Calculated properties

PBEsol predicts that orthorhombic Sc2TaRu3Si3 (space group Amm2) has an energy of formation of -0.9 eV/atom. PET-OMat-S (machine-learned potential) predicts that tetragonal Sc3AuGa2 (space group P4/mmm) has a shear modulus (Hill average) of 31.14 GPa, a Young's modulus (Hill average) of 83.03 GPa, an elastic constant C11 of 98.55 GPa, an elastic constant C12 of 78.67 GPa, an elastic constant C13 of 74.25 GPa and an elastic constant C33 of 95.59 GPa. When BaTiO3 (P4mm) at ambient pressure is measured, the band gap is 3.2 eV. SCAN0 predicts that rhombohedral BaTiO3 (at 10 GPa) has a calculated band gap of 4.4 eV. Measurements on AlAs (zincblende, F-43m) find a smallest direct gap of 3.03 eV (300 K, excitonic gap, high impurity content, photoluminescence). HSE06 predicts that wurtzite AlAs (space group P63mc) has a calculated smallest direct gap of 2.556 eV. r2SCAN gives Ba2CN2I2 (space group C2/m) a lattice constant a of 10.83 Å, a lattice constant b of 4.821 Å, a lattice constant c of 8.101 Å, a density of 4.482 g/cm³, a mean distance to the nearest neighbour of 2.326 Å and a β of the conventional cell of 95.25 °. HISS predicts that tetragonal CdZn2Ga (space group P4/mmm) (on the lattice of AuZn2Ga) (remark: doubtful) has a mean Fermi velocity of 14.61 10⁵ m/s. optB88-vdW predicts that Ti4IrAu (space group P4/mmm) (remark: doubtful: the average over energy may be far from the value at the Fermi level itself, and can even change the other way) has a density of states within about 0.2 eV of the Fermi level of 0.519 states/eV per atom. PBEsol+D3(BJ) gives Rb2AuH5 (space group I4mm) (remark: without LO-TO splitting) a top optical phonon of 2033 cm-1. LDA predicts that hexagonal RbScTe2 (space group P63/mmc) has a hole mass (harmonic mean over directions) of 0.294 m_e, a shear modulus (Hill average) of 21.11 GPa, a Young's modulus (Hill average) of 53.19 GPa, an elastic constant C11 of 60.60 GPa and an elastic constant C12 of 23.86 GPa. PBEsol predicts that orthorhombic SiGe2 (space group Imm2) (remark: without LO-TO splitting) has a top optical phonon of 401 cm-1. PBEsol gives orthorhombic Ga2Al3As3Sb2 (space group Imm2) (+3% biaxial strain in the (001) plane) a volume of 26 Å³/atom. rVV10 gives tetragonal NaLiCdSnTe4 (space group I-4) an energy of formation of -0.5 eV/atom. PET-MAD-S 1.6 (machine-learned potential) gives tetragonal HfPtAuCu (space group I-4m2) a shear modulus (Hill average) of 45.66 GPa, a Young's modulus (Hill average) of 125.9 GPa, an elastic constant C11 of 196.5 GPa, an elastic constant C12 of 159.2 GPa, an elastic constant C13 of 141.1 GPa and an elastic constant C33 of 292.2 GPa. PBEsol predicts that tetragonal NbZn2Al (space group P4/mmm) has a bulk modulus of 139 GPa. PBEsol predicts that tetragonal Fe8Al (space group I4/mmm) has a lowest optical phonon at the zone centre (negative if imaginary) of 125.9 cm⁻¹. MACE-MPA-0 (machine-learned potential) gives VMnIrPt (space group Pmmm) an energy of formation of -0.5 eV/atom.